{"compound": "alpha-quartz SiO2", "space_group": "P3221", "system": "strained +6.75% in shear between [1-100] and [0001]", "method": "HSE06", "theoretical direct band gap [eV]": 7.853, "strain energy Es [meV per atom]": 10.87, "shear stress [GPa]": 4.023, "measured": "unstrained SiO2 (P42/mnm): optical gap 8.75 eV (single crystal, 290 K, optical absorption threshold)"}
{"compound": "AgGaGeSe4", "space_group": "I-4", "method": "rev-vdW-DF2", "theoretical direct band gap [eV]": 1.178, "measured": "Ag0.5Ga0.5Ge0.5Se2 (alloy, I-42d): band gap 2.01 eV (UV-Vis diffuse reflectance)"}
{"compound": "LaAgCdSb2", "space_group": "P3m1", "system": "strained +4.5% in shear between [11-20] and [1-100]", "method": "PBEsol", "remark": "doubtful: the gap is so narrow that the bands may be crossed or inverted", "theoretical direct band gap [eV]": 0.487}
{"compound": "ordered Cd0.5Zn0.5S0.875Se0.125", "space_group": "P3m1", "method": "optB88-vdW", "theoretical direct band gap [eV]": 0.709}
{"compound": "ordered GaP0.2As0.8", "space_group": "I-4m2", "system": "+1.6% (001) biaxial strain, out-of-plane dimension fixed", "method": "PBEsol", "theoretical direct band gap [eV]": 0.380, "measured": "unstrained GaP0.2As0.8 (alloy, F-43m): band gap 1.65 eV (300 K, direct, electroreflectance)"}
{"compound": "BaSb2B2O7", "space_group": "R32", "method": "HSE06", "theoretical direct band gap [eV]": 4.144}
{"compound": "YSF", "space_group": "Pnma", "system": "-3% biaxial strain in the (001) plane, other dimensions held", "method": "PBEsol", "theoretical direct band gap [eV]": 3.293}
{"compound": "In2AlN3", "space_group": "P3m1", "method": "B1WC", "theoretical direct band gap [eV]": 1.424}